Calculated properties

Compound; Case; observed; Method; Mean atomic volume [Å^3/atom]
fluorite-type LaH2; (001) biaxial strain, ε = +0.5%; unstrained LaH2 (Fm-3m): volume 15.09 Å³/atom (diffraction); PET-MAD-S 1.6 (machine-learned potential); 15.3